- Ti2Ag (I4/mmm): HSE06 density of states within about 0.2 eV of the Fermi level 0.374 states/eV per atom, mean Fermi velocity 5.282 10⁵ m/s
- Ag2CdGeS2TeSe (P1, #1): r2SCAN mean electron mass 0.11 m_e
- platinum germanide PtGe (P4/nmm, #129): BLYP energy of formation -0.30 eV/atom; vs measured: PtGe (Pnma): formation enthalpy = -90.79 kJ/mol (direct synthesis calorimetry)
- ZnAlAsSe (R3m, #160), -1.5% biaxial strain in the (0001) plane: HSE06 theoretical smallest direct gap 2.470 eV
- Si4S7O (P1), on the lattice of Ge4S7O: HSE06+BSE binding energy of the lowest direct exciton 0.624 eV, energy of the lowest bright exciton 3.417 eV, refractive index at 589 nm with excitons 2.368
- ordered Mg0.5Hg0.5Se0.25Te0.75 (P-4m2, #115): PBEsol theoretical smallest direct gap 0.489 eV
- low-pressure Mg3BN3, +3% uniaxial strain along [1-100]: SCAN0 theoretical band gap 3.16 eV
- magnesium thallium chloride MgTl2Cl4 (C2/m, #12): TASK mean electron mass 0.85 m_e
- ordered Ti2CGe0.5Sn0.5 (P-6m2, #187): PBEsol (remark: without LO-TO splitting) top optical phonon 636 cm-1
- Be2CuAlTe4 (I-42m), at 1.5 GPa: LDA volume 23.4 Å³/atom
- AgNi2VS4 (P-42m), +2.4% uniaxial strain along [110], other dimensions held: MACE-MPA-0 (machine-learned potential) (remark: without LO-TO splitting) top optical phonon 369 cm-1
- Sn2Si3C3 (Pm, #6): optB88-vdW density of states within about 0.2 eV of the Fermi level 0.186 states/eV per atom